H4O8Ti3 [C2]; r2SCAN; high-frequency dielectric constant 5.13; frequency of the lowest-lying optical mode 80 cm⁻¹; wavenumber of the highest vibrational mode at the Brillouin zone center with TO–LO splitting 3583 cm⁻¹; maximum refractive index n over all polarization directions 2.40; maximum principal value of the titanium Born effective charge tensor 7.39 e
K5BiWO4 (potassium bismuth tungsten oxide) [P21]; r2SCAN; high-frequency dielectric constant 4.77; frequency of the lowest-lying optical mode 21 cm⁻¹; wavenumber of the highest vibrational mode at the Brillouin zone center with TO–LO splitting 951 cm⁻¹; ν(K) for oscillation in unison with its own images 112 cm⁻¹
NaPb2IO6 [Fm-3m]; HSE06; high-frequency dielectric constant 4.48; frequency of the softest optical mode at the Brillouin-zone center -152 cm⁻¹; wavenumber of the highest vibrational mode at the Brillouin zone center with TO–LO splitting 784 cm⁻¹
BaNa2OS4U [P4/m]; r2SCAN; high-frequency dielectric constant 6.16; frequency of the lowest-lying optical mode -23 cm⁻¹; wavenumber of the highest vibrational mode at the Brillouin zone center with TO–LO splitting 645 cm⁻¹
BBeC3N3 [R3m]; r2SCAN; high-frequency dielectric constant 3.00; frequency of the softest optical mode at the Brillouin-zone center 123 cm⁻¹; wavenumber of the highest vibrational mode at the Brillouin zone center with TO–LO splitting 2284 cm⁻¹
O12Rb4SbTa3 [Pm]; r2SCAN; high-frequency dielectric constant 4.69; frequency of the softest optical mode at the Brillouin-zone center 75 cm⁻¹; wavenumber of the highest vibrational mode at the Brillouin zone center with TO–LO splitting 875 cm⁻¹; mean polar phonon frequency 111 cm⁻¹
As2Na2Si [Ibam]; r2SCAN; high-frequency dielectric constant 7.02
PbI2 (lead iodide) [R3m]; r2SCAN; high-frequency dielectric constant 5.60; vs expt.: PbI2 (P-3m1): electronic permittivity 7.2 (single crystal, in the basal plane, 300 K, spectroscopic ellipsometry)
As3Hg2I [C2/c]; r2SCAN; high-frequency dielectric constant 13.54
Mg2O4Si [P-3m1]; r2SCAN; high-frequency dielectric constant 2.71; frequency of the softest optical mode at the Brillouin-zone center 154 cm⁻¹; wavenumber of the highest vibrational mode at the Brillouin zone center with TO–LO splitting 1085 cm⁻¹
HgGaAlSe4 [I-4]; r2SCAN; high-frequency dielectric constant 7.16
MgHfF6 [R-3]; r2SCAN; high-frequency dielectric constant 1.98; frequency of the softest optical mode at the Brillouin-zone center 60 cm⁻¹; wavenumber of the highest vibrational mode at the Brillouin zone center with TO–LO splitting 658 cm⁻¹
K2O2 (potassium oxide) [P-62m]; r2SCAN; high-frequency dielectric constant 2.46; frequency of the softest optical mode at the Brillouin-zone center 109 cm⁻¹; wavenumber of the highest vibrational mode at the Brillouin zone center with TO–LO splitting 854 cm⁻¹; mean polar phonon frequency 172 cm⁻¹
MgIn2Se4 (magnesium indium selenide) [R-3m]; r2SCAN; high-frequency dielectric constant 6.09; frequency of the softest optical mode at the Brillouin-zone center 25 cm⁻¹; wavenumber of the highest vibrational mode at the Brillouin zone center with TO–LO splitting 287 cm⁻¹
Cs3BiO4 [Pnma]; r2SCAN; high-frequency dielectric constant 3.07
Li3InP2 (lithium indium phosphide) [I-42d]; r2SCAN; high-frequency dielectric constant 7.50; frequency of the softest optical mode at the Brillouin-zone center 99 cm⁻¹; wavenumber of the highest vibrational mode at the Brillouin zone center with TO–LO splitting 417 cm⁻¹
sulvanite Cu3NbSe4; HSE06; high-frequency dielectric constant 5.90; frequency of the softest optical mode at the Brillouin-zone center 73 cm⁻¹; wavenumber of the highest vibrational mode at the Brillouin zone center with TO–LO splitting 328 cm⁻¹; inverse effective dielectric constant (1/ε∞ − 1/ε_0) 0.0078
Hg2O8Te2W [P-1]; r2SCAN; high-frequency dielectric constant 4.18; frequency of the softest optical mode at the Brillouin-zone center 25 cm⁻¹; wavenumber of the highest vibrational mode at the Brillouin zone center with TO–LO splitting 953 cm⁻¹
K2Na(BF4)3 [P212121]; r2SCAN; high-frequency dielectric constant 1.68
PdP2 (palladium phosphide) [C2/c]; r2SCAN; high-frequency dielectric constant 18.48; frequency of the softest optical mode at the Brillouin-zone center 121 cm⁻¹; wavenumber of the highest vibrational mode at the Brillouin zone center with TO–LO splitting 462 cm⁻¹
K2S4Se [C2/m]; r2SCAN; high-frequency dielectric constant 6.35
KHfF5 (potassium hafnium fluoride) [P-1]; r2SCAN; high-frequency dielectric constant 2.10; frequency of the softest optical mode at the Brillouin-zone center 62 cm⁻¹; wavenumber of the highest vibrational mode at the Brillouin zone center with TO–LO splitting 613 cm⁻¹
La4Ti3O12 (lanthanum titanium oxide) [R-3]; r2SCAN; high-frequency dielectric constant 5.50; frequency of the softest optical mode at the Brillouin-zone center 86 cm⁻¹; wavenumber of the highest vibrational mode at the Brillouin zone center with TO–LO splitting 756 cm⁻¹; mean polar phonon frequency 131 cm⁻¹
LuZnF5 [Cm]; r2SCAN; high-frequency dielectric constant 2.29; frequency of the softest optical mode at the Brillouin-zone center 81 cm⁻¹; wavenumber of the highest vibrational mode at the Brillouin zone center with TO–LO splitting 613 cm⁻¹
ZnIr2Te4 (zinc iridium telluride) [Fd-3m]; r2SCAN; high-frequency dielectric constant 14.84
PPdS [Pbcn]; r2SCAN; high-frequency dielectric constant 12.15
Rb2NaBiF6 [Fm-3m]; r2SCAN; high-frequency dielectric constant 2.24; frequency of the softest optical mode at the Brillouin-zone center -64 cm⁻¹; wavenumber of the highest vibrational mode at the Brillouin zone center with TO–LO splitting 481 cm⁻¹
AgGeInSe4 [I-4]; r2SCAN; high-frequency dielectric constant 6.95; frequency of the softest optical mode at the Brillouin-zone center 42 cm⁻¹; wavenumber of the highest vibrational mode at the Brillouin zone center with TO–LO splitting 288 cm⁻¹
Sr2Nb2O7 [P21]; r2SCAN; high-frequency dielectric constant 4.38; frequency of the softest optical mode at the Brillouin-zone center -23 cm⁻¹; wavenumber of the highest vibrational mode at the Brillouin zone center with TO–LO splitting 877 cm⁻¹
AsOsP [Pmn21]; r2SCAN; high-frequency dielectric constant 16.96
BeGaF5 (beryllium gallium fluoride) [C2/c]; r2SCAN; high-frequency dielectric constant 1.97
AsTe2Tl [R-3m]; r2SCAN; high-frequency dielectric constant 30.98; frequency of the softest optical mode at the Brillouin-zone center 24 cm⁻¹; wavenumber of the highest vibrational mode at the Brillouin zone center with TO–LO splitting 172 cm⁻¹